- orthorhombic silver sulfate (Fddd, No. 70): revPBE+D3 lattice constant a 5.652 Å, unit-cell parameter b 10.896 Å, unit cell dimension c 12.710 Å [expt.: a = 5.796, b = 10.224, c = 12.667 Å (diffraction, on the paper's own axes)]
- LBO (lithium triborate): r2SCAN+D4 formation energy -2.61 eV per atom [expt.: formation enthalpy -2335.9 kJ/mol (orthorhombic, 298 K)]
- A15 niobium-germanium: rVV10 longitudinal sound speed 5.47 km/s, transverse sound velocity 2.65 km/s, Debye temperature θD 340 K [expt.: longitudinal speed of sound 5.78 km/s (300 K), transverse speed of sound 2.9 km/s (300 K), Debye temperature 302 K]
- cubic intermetallic Ru₃Sn₇ (Im3̄m, No. 229): vdW-DF2 volume per atom 23.6 Å³/atom [expt.: volume 20.46 Å³/atom (293 K, diffraction)]
- beta-Ti₃Au: r2SCAN0 lattice constant a 5.075 Å [expt.: a = 5.094 Å (A15)]
- marcasite-type ruthenium diphosphide: hybrid DFT (HSE06) volume per atom 14.3 Å³/atom [expt.: volume 14.42 Å³/atom (diffraction)]
- half-Heusler HfPdSn (F-43m): vdW-DF3-opt2 lattice constant a 6.313 Å [expt.: a = 6.299 Å (diffraction)]
- cubic spinel germanium nitride, on the r2SCAN structure: an optimally tuned hybrid with spin-orbit coupling calculated minimum direct energy gap 3.57 eV
- orthorhombic barium sulfate (Pnma, No. 62): PBE+D3 bulk modulus B 55 GPa [expt.: bulk modulus 53 GPa (barite, isotropic polycrystalline average)]
- scheelite calcium tungstate: optB88-vdW isotropic modulus of rigidity 36.9 GPa, effective isotropic Young modulus Y 96.3 GPa, orientation-averaged Poisson's ratio 0.307, elastic tensor component C11 149 GPa, elastic tensor component C12 65.4 GPa, elastic tensor component C13 48.3 GPa [expt.: shear modulus 37.4 GPa (scheelite, single crystal, 298 K, isotropic average), Young's modulus 96 GPa, Poisson's ratio 0.29, C11 152.3 GPa (1.5 K, ultrasound velocities), C12 55.4 GPa (single crystal, 293 K), C13 58.9 GPa (4.2 K, ultrasound velocities)]
- zinc-blende gallium nitride: LAK volume per atom 11.8 Å³/atom [expt.: GaN (P63mc): volume 11.52 Å³/atom (diffraction)]
- rock-salt silver bromide: vdW-DF3-opt2 longitudinal sound speed 3.06 km/s, transverse sound velocity 1.25 km/s, Debye temperature θD 143 K [expt.: longitudinal speed of sound 2.9 km/s, Debye temperature 140 K (calorimetric)]
- rock-salt rubidium hydride: r2SCANh volume per atom 27.1 Å³/atom [expt.: volume 27.50 Å³/atom (diffraction)]
- PdGa (P213): DFT (PBEsol) volume per atom 14.5 Å³/atom [expt.: volume 14.68 Å³/atom (295 K, diffraction)]
- orthorhombic palladium iodate (Pbca, No. 61): B3LYP calculated band-gap energy 3.36 eV
- C15 HfZn₂: DFT (r2SCAN) site-resolved spin magnetic moment of Hf 0.61 μB